DFT results

| crystal | space group | system | experimental value | theory | calculated energy gap [eV] |
|---|---|---|---|---|---|
| BaCaF2 | R-3m | -0.8% uniaxial strain along [11-20] | - | mBJ | 0.00 |
| α-bismuth | - | -1.5% uniaxial deformation along [11̄00] | unstrained Bi (R-3m): smallest direct gap 0.01 eV (0 K, L-point gap of a semimetal, indirect band overlap) | HSE06 | 0.00 |
| PdCs₂ClBr₃ | #38 | - | - | r²SCAN+SOC | 1.62 |
| Hf₂ZrCaO₇ | #5 | +2% isotropic strain within the (001) plane | - | revM06 | 7.57 |
| BaSr4O5 | C2/m | - | - | HSE06 | 4.40 |
| Ga₂In₂AsP₃ | #160 | at 2 GPa | - | LAK | 0.76 |
| AlInZnSe₃S | #1 | - | - | HSE06 | 2.59 |
| BeMgGe₂As₄ | #82 | at the lattice parameters of MgBeSn₂As₄ | - | HSE12s | 0.99 |
| HfZrGeN | P-6m2 | on the lattice of HfZrSnN | - | HSE06 | 0.00 |
| hexagonal LiO | P63/mmc | +1.6% biaxial strain in the (10-10) plane | unstrained LiO (P63/mmc): optical gap 3.0 eV (powder, 295 K, UV/Vis diffuse reflectance) | vdW-DF | 2.17 |
| CaIrAg | Imma | - | - | LAK | 0.00 |
| A15 PtTi₃ | - | (111) in-plane biaxial strain of +2%, no out-of-plane cell relaxation | unstrained PtTi3 (Pm-3n): band gap 0 eV (a metal, no gap) | PBEsol | 0.00 |